tetragonal Sc3RhNi2 (P4/mmm), (110)-oriented surface, 6.6 Å film by r2SCAN meta-GGA => work function 3.8 eV
monoclinic Li4Ca3Si2N6 (C2/m) by r2SCAN meta-GGA => unit cell dimension a 5.775 angstrom, unit cell dimension b 9.679 angstrom, unit-cell parameter c 5.958 angstrom [observed: a = 5.787 Å (single crystal, 295 K, single-crystal X-ray diffraction, on the paper's own axes)]
hexagonal Ti2FeAl3 (P63/mmc) by r2SCAN meta-GGA (remark: doubtful: it includes the strain energy of another functional's geometry) => E_form -0.4 eV/atom
monoclinic Sn2S3Se (C2/m), two-dimensional (2D) nanosheet, 2 layers by rev-vdW-DF2 => cleavage energy 0.3 J/m^2
Nb6Mo5Al (C2/m), Sc substituting for Nb (next to 2 Al, 6 Mo and 6 Nb), 1 in 12 by r2SCAN+SOC (remark: doubtful: it includes the strain energy of another functional's geometry) => ΔE_sub 0.6 eV
Cu2TiTe3 (P21/m) by r2SCAN+D3(BJ) => unit cell dimension a 7.498 angstrom, unit cell dimension b 3.844 angstrom, unit-cell parameter c 10.34 angstrom, theoretical density 6.436 g/cc, mean nearest-neighbor separation 2.589 angstrom, conventional unit-cell parameter β 105.0 deg
brownmillerite-type dicalcium aluminate, Pd_Ca, 12.5% Pd by r2SCAN meta-GGA => M_tot per cell 2 Bohr magnetons, largest atomic spin magnetic moment 1.303 Bohr magnetons
KRhS2 (C2/m) by DFT (PBEsol) => elastic stiffness constant C44 31.47 GPa, isotropic Poisson ratio (VRH) 0.278, longitudinal wave speed c_L in a polycrystal 5.310 km s⁻¹, polycrystalline transverse sound velocity 2.944 km s⁻¹, θ_D^el 361.3 K
orthorhombic Mn2Co3Al (Cmmm) by PBEsol+DMFT => theoretical energy gap 0.0 eV
orthorhombic Ta2RuCo5 (Cmmm), Nb_Ta, 1 in 8 by r2SCAN meta-GGA => unit cell dimension a 7.303 angstrom, unit cell dimension b 7.322 angstrom, unit-cell parameter c 3.650 angstrom, average nearest-neighbor distance at the 12-coordinate dopant site 2.585 angstrom, atomic volume change ΔΩ/Ω_0 0.016 %
rock-salt lead polonide, (001)-oriented surface, 16.4 Å film by WC => theoretical energy gap 0.4 eV
hcp Al (P63/mmc), Nb substituting for Al, 3.12% Nb by r2SCAN meta-GGA => unit cell dimension a 2.818 angstrom, unit-cell parameter c 4.642 angstrom, average nearest-neighbor distance at the 12-coordinate dopant site 2.822 angstrom, atomic volume change ΔΩ/Ω_0 -0.064 %